First-principles data

Q: What does DFT (r2SCAN) give for WTaCsN4 in P63, no. 173?
A: The volume per atom is 22 Å³ per atom.

Q: What does DFT (r2SCAN) give for cesium tribromide (CsBr3) in Pnma, no. 62?
A: The r2SCAN-calculated ε_inf is 3.48.

Q: What does DFT (r2SCAN) give for TbAuSi in P63mc?
A: The theoretical density is 10.28 g/cm^3, the ΔE vs. competing phases is -20 meV per atom and the total density of states (TDOS) at EF is 0.42 per eV per atom.

Task: estimate the a learned potential, at 300 K with vibrations, on a structure that the potential relaxed and DFT didn't result for BeNi3Mg2 in R-3m, no. 166.
Answer: vibrationally corrected equilibrium volume at 300 K (machine learning interatomic potential) 12.68 Å³ per atom

Q: What does hybrid DFT (HSE06) give for GeBrF in P21/c, no. 14?
A: The calculated smallest direct gap is 4.19 eV.

Q: What does r²SCAN+rVV10 give for CaTl4I2Br4 in P4/mnc, no. 128?
A: The volume per atom is 34 Å³ per atom.

Task: estimate the r²SCAN+rVV10 result for Ga4Te7Cl2 in P2/m, no. 10.
Answer: electron effective mass 0.34 m₀

Q: What does DFT (r2SCAN) give for NbBiSr2O6 in P21/c, no. 14?
A: The maximum eigenvalue of the hole effective-mass tensor is 0.76 m₀, the vertical energy spacing from the valence band edge to the next band below is 0.00 eV, the minimum energy separation to the next conduction band for states near the CBM is 0.15 eV, the minimum splitting between the top two valence bands near the VBM is 0.00 eV, the energy separation between the CBM and the opposite-spin conduction band edge is 0.00 eV and the splitting between the spin-up and spin-down valence band maxima is 0.00 eV.

Q: What does DFT (r2SCAN) give for L21 InAu2Lu?
A: The theoretical density is 14.02 g/cm^3, the ΔE vs. competing phases is 7 meV per atom and the total density of states (TDOS) at EF is 0.40 per eV per atom.

Q: What does r²SCAN+rVV10 give for CdSb2O6 in P-31m?
A: The volume per atom is 13 Å³ per atom.

Q: What does DFT (r2SCAN) give for LuSBr in R-3m, no. 166?
A: The total magnetic moment per atom is 0.0 μB per atom.

As measured, TaO2F (Pm-3m) has an optical gap of 4.1 eV (powder, diffuse reflectance). As measured, TaO2F (perovskite-type with empty A site, Pm-3m) has a band gap of 4.1 eV (powder, diffuse reflectance).
Task: estimate the hybrid DFT (HSE06) result for tantalum dioxyfluoride (TaO2F) in Pmma, no. 51.
Answer: calculated smallest direct gap 4.40 eV, calculated band gap in the presence of spin-orbit coupling 4.23 eV and theoretical density 6.45 g/cm^3